Compound  Space group  System  Method  Remark  top zone-centre optical mode [cm-1]  lab value
intermetallic Ti2PtPdGa2  P-6m2  at 8 GPa  r2SCAN  without LO-TO splitting  321  -
barium yttrium fluoride (BaYF5)  P4/mmm  -2.25% biaxial strain in the (001) plane, other dimensions held  PBEsol  without LO-TO splitting  443  -
MgScTiCSn  Pmmm  +1.5% uniaxial strain along [010]  HSE03  without LO-TO splitting  587  -
BaAuSi2P3  P21/m  -  PBEsol  without LO-TO splitting  494  -
Sr2Ag2AsPO8  Amm2  +2% uniaxial strain along [010]  PBEsol  without LO-TO splitting  977  -
silver titanium sulfide (Ag4TiS4)  I-42m  -  PBEsol  without LO-TO splitting  387  -
ruthenium germanide (RuGe2)  Pnnm  on the lattice of PtGe2  PBEsol  without LO-TO splitting  352  -
lead selenide (PbSe)  R3m  -  PBEsol  without LO-TO splitting  159  -
ordered Cs0.5K0.5HS  Pm  -  PBEsol  without LO-TO splitting  2569  -
cadmium sulfide (CdS)  R3m  +0.75% biaxial strain in the (0001) plane  PBEsol  without LO-TO splitting  292  CdS (F-43m): highest zone-centre phonon = 246 cm⁻¹ (film, 4.1 nm, 100 K, in situ resonant Raman)
Sn2P2Te5  P-3m1  -  rVV10  without LO-TO splitting  223  -
yttrium nickel nitride (Y2NiN2)  I4/mmm  -  PBEsol  without LO-TO splitting  629  -